DFT results

With GGA-PBEsol, we obtain for L12 Pd3Sn a shear modulus (Hill average) of 66.54 GPa, a Young's modulus (Hill average) of 177.7 GPa, an elastic constant C11 of 243.9 GPa, an elastic constant C12 of 147.1 GPa, an elastic constant C44 of 82.31 GPa and a Poisson's ratio (Hill average) of 0.335.

With r²SCAN, we obtain for the cesium hafnium chloride Cs2HfCl6 in Fm-3m a shear modulus (Hill average) of 6.34 GPa, a Young's modulus (Hill average) of 16.12 GPa, an elastic constant C11 of 18.27 GPa, an elastic constant C12 of 8.47 GPa and an elastic constant C44 of 7.54 GPa.

With rev-vdW-DF2, we obtain for BP in F-43m (fixed BAs cell) a shear modulus (Hill average) of 117.7 GPa, a Young's modulus (Hill average) of 230.9 GPa, an elastic constant C11 of 222.3 GPa, an elastic constant C12 of 0.03 GPa and an elastic constant C44 of 122.4 GPa. In the lab, unstrained BP (F-43m) shows a shear modulus of 136 GPa, a Young's modulus of 362 GPa (polycrystal, nanoindentation) and a C44 of 190 GPa (single crystal, picosecond interferometry at room temperature). In the lab, unstrained BP (cubic, F-43m) shows a C11 of 315 GPa (single crystal, 298 K). In the lab, unstrained BP (zincblende, F-43m) shows a C12 of 100 GPa (298 K, Brillouin scattering).

Calculations on ScTiN2 in P4mm with PET-OMat-S (machine-learned potential) yield a shear modulus (Hill average) of 160.4 GPa, a Young's modulus (Hill average) of 388.0 GPa, a highest zone-centre vibration of the computed cell of 589.6 cm⁻¹ and an energy relative to the P4/mmm order with 22% unlike pairs of 1.264 meV/atom.

Calculations on the cadmium sulfide CdS in F-43m (fixed CdSe cell) with Stillinger-Weber (force field) yield a shear modulus (Hill average) of 36.02 GPa, a Young's modulus (Hill average) of 85.14 GPa, an elastic constant C11 of 84.87 GPa, an elastic constant C12 of 24.45 GPa, an elastic constant C44 of 40.51 GPa and a Poisson's ratio (Hill average) of 0.182. Experiment gives unstrained CdS (hexagonal, P63mc) a shear modulus of 15 GPa (polycrystal, 293 K), a Young's modulus of 42 GPa (293 K, polycrystal average from single-crystal data) and a Poisson's ratio of 0.38 (293 K, polycrystal average from single-crystal data).

With MACE-MPA-0 (machine-learned potential), we obtain for the strontium hafnium zirconium oxide Sr2HfZrO6 in Pmm2 a shear modulus (Hill average) of 59.93 GPa, a Young's modulus (Hill average) of 157.6 GPa, a Poisson's ratio (Hill average) of 0.315, a longitudinal speed of sound in a polycrystal of 5.996 km/s, a transverse speed of sound in a polycrystal of 3.117 km/s and an elastic Debye temperature of 425.3 K.

With LDA, we obtain for B2NP in P-6m2 (remark: doubtful) a shear modulus (Hill average) of 48.48 GPa, a Young's modulus (Hill average) of 124.7 GPa, an elastic constant C11 of 476.7 GPa, an elastic constant C12 of 242.8 GPa, an elastic constant C13 of 1.64 GPa and an elastic constant C33 of 32.05 GPa.

Calculations on Hf3W2N5 in R-3m with MACE-MPA-0 (machine-learned potential) yield a shear modulus (Hill average) of 95.04 GPa, a Young's modulus (Hill average) of 256.5 GPa, an elastic constant C11 of 435.2 GPa, an elastic constant C12 of 236.3 GPa, an elastic constant C13 of 219.2 GPa and an elastic constant C33 of 351.6 GPa.